{"formula": "YRh2B2C", "sg": "I4/mmm", "xc": "DFT-r2SCAN", "lowest optical phonon at the zone centre (negative if imaginary) [cm⁻¹]": 105.2}
{"formula": "Mn2Co3Pt2Ni", "sg": "I-4m2", "xc": "DFT-PBEsol", "formation energy [eV/atom]": -0.1}
{"formula": "BaCuAlH6", "sg": "F-43m, #216", "xc": "DFT-PBEsol", "density of states within about 0.2 eV of the Fermi level [states/eV per atom]": 0.087}
{"formula": "cubic SrSnO3", "sg": "Pm-3m, #221", "case": "(111)-plane biaxial strain: +3%, cell clamped out of plane", "xc": "SG4", "energy relative to the unstrained cell [meV/atom]": 24.56, "mean in-plane stress, positive in tension [GPa]": 9.443}
{"formula": "SrMnIn3", "sg": "Pm-3m, #221", "xc": "AK13", "net magnetic moment [μB/atom]": 0.0}
{"formula": "B1 YN", "case": "[001] axis strained by +1.5%, remaining dimensions unchanged", "xc": "GW (G0W0@HSE06)", "calculated smallest direct gap [eV]": 1.644, "measured": "unstrained YN (Fm-3m): smallest direct gap = 1.45 eV (powder, optical absorption edge)"}
{"formula": "Cr2Ni2AgAu3", "sg": "Fmmm, #69", "xc": "DFT-PBEsol", "density of states within about 0.2 eV of the Fermi level [states/eV per atom]": 0.705, "spin polarisation near the Fermi level [%]": 77.28, "shear modulus (Hill average) [GPa]": 56.01, "Young's modulus (Hill average) [GPa]": 151.0, "largest spin moment on one atom [μB]": 3.410, "Poisson's ratio (Hill average)": 0.348}
{"formula": "double perovskite Sr2AlNbO6", "xc": "DD-RSH-CAM", "calculated band gap [eV]": 5.9}
{"formula": "HfNi2Si2", "sg": "I4/mmm, #139", "case": "under uniaxial strain of -0.75% in the [100] direction", "xc": "LAK", "calculated band gap [eV]": 0.0}
{"formula": "Pb5Bi2OSe", "sg": "P4/mmm, #123", "xc": "LAK", "density of states within about 0.2 eV of the Fermi level [states/eV per atom]": 0.173}
{"formula": "Cs2Rb2AgAuP2", "sg": "C2, #5", "case": "shear strain of +2.4% between the [010] and [100] directions", "xc": "DFT-HSE06", "mean electron effective mass [m_e]": 0.46}
{"formula": "stannite Cu2CdSnS4", "xc": "DFT-PBEsol", "formation energy [eV/atom]": -0.4}
{"formula": "Mn2Pd4InSb", "sg": "R-3m, #166", "xc": "DFT-PBEsol", "formation energy [eV/atom]": -0.3}
{"formula": "M-carbon (C)", "sg": "C2/m", "xc": "GFN1-xTB (tight binding)", "lowest optical phonon at the zone centre (negative if imaginary) [cm⁻¹]": 467.0}
{"formula": "In3CdBi", "sg": "P2_1/m, #11", "xc": "DFT (LDA)", "remark": "doubtful", "density of states within about 0.2 eV of the Fermi level [states/eV per atom]": 0.435}
{"formula": "Ta3Nb2CN4", "sg": "P3m1, #156", "xc": "DFT-HSE06", "calculated band gap [eV]": 0.0}
{"formula": "Ba4RuAu", "sg": "C2/m, #12", "xc": "DFT-HSE06", "formation energy [eV/atom]": -0.1}
{"formula": "Ti2Pt3Ni3", "sg": "Pmmm, #47", "xc": "DFT-r2SCAN", "longest distance from Pt to its first shell of neighbours [Å]": 2.729}
{"formula": "Ba6NiAu", "sg": "P-31c", "xc": "DFT-HSE06", "bulk modulus [GPa]": 13}
{"formula": "1T-TaS2", "sg": "P-3m1, #164", "case": "under uniaxial strain of +1% in the [11-20] direction", "xc": "HSE06+D3(BJ)", "density of states within about 0.2 eV of the Fermi level [states/eV per atom]": 0.404, "mean Fermi velocity [10⁵ m/s]": 6.571}
{"formula": "Sr2NiO3I", "sg": "P4/nmm, #129", "xc": "DFT-PBEsol", "transverse speed of sound in a polycrystal [km/s]": 2.018, "elastic Debye temperature [K]": 256.8}
{"formula": "In3P2Sb", "sg": "P31m, #157", "xc": "PET-OMAD-S (machine-learned potential)", "elastic constant C44 [GPa]": 21.29, "Poisson's ratio (Hill average)": 0.305, "Vickers hardness (empirical estimate) [GPa]": 3.669, "longitudinal speed of sound in a polycrystal [km/s]": 4.088, "transverse speed of sound in a polycrystal [km/s]": 2.164, "elastic Debye temperature [K]": 236.7}
{"formula": "W2CrSe4Te2", "sg": "P3m1, #156", "case": "pressurized to 8 GPa", "xc": "r²SCAN+rVV10", "change in volume [%]": -11.82}
{"formula": "Fe7Co", "sg": "I4/mmm, #139", "xc": "DFT-r2SCAN", "density of states within about 0.2 eV of the Fermi level [states/eV per atom]": 0.576, "spin polarisation near the Fermi level [%]": -56.39, "shear modulus (Hill average) [GPa]": 74.45, "Young's modulus (Hill average) [GPa]": 196.7, "elastic constant C11 [GPa]": 304.9, "elastic constant C12 [GPa]": 85.67}